Formula	Symmetry	System	lab value	Theory	Remark	Result
Zn2CdBeS4	Cm, no. 8	substitutional selenium on the sulfur site (Se_S) (site 1 of 8), site fraction 1/16	-	GGA-PBEsol	-	substitution energy 0.42 eV
InPd4Sr2As3	C222, no. 21	substitutional platinum on the palladium site (Pt_Pd) (site 1 of 3), site fraction 1/12	-	GGA-PBEsol	-	substitution energy 0.14 eV
Ta5Rh4Pt	P4/mmm	(110) surface, 4.0 Å film	-	r2SCAN meta-GGA	-	average DOS within approximately ±0.2 eV of the Fermi level 0.877 states/eV per atom
TiBr2	C2/m	sheet, 2 layers	-	r2SCAN+D3(BJ)	-	ionisation energy 4.50 eV
NbRb3Se3Te	R3m, no. 160	neutral tellurium on the selenium site (Te_Se), 32-atom simulation cell	-	GW (G0W0 from r2SCAN)	-	calculated largest E_g near the Fermi energy 3.236 eV; calculated highest occupied to lowest unoccupied eigenvalue gap 3.236 eV
Co2MnGe	I4/mmm, no. 139	-	-	r2SCAN meta-GGA	-	transverse sound velocity v_t of the polycrystalline aggregate 3.482 km s⁻¹; θ_D from elastic constants 512.2 K
orthorhombic CuGeO3	Pmma	Mg substituting for Cu, 25% Mg	undoped CuGeO3 (orthorhombic chain germanate, Pmma): band gap 3.5 eV (optical absorption)	r2SCAN+rVV10	not the ground state	calculated largest E_g near the Fermi energy 1.107 eV; calculated highest occupied to lowest unoccupied eigenvalue gap 1.107 eV
Ga4Sc3Ge2 (10-10) surface	P-62m, no. 189	d_slab = 5.9 Å	-	DFT-LDA	-	average DOS within approximately ±0.2 eV of the Fermi level 0.513 states/eV per atom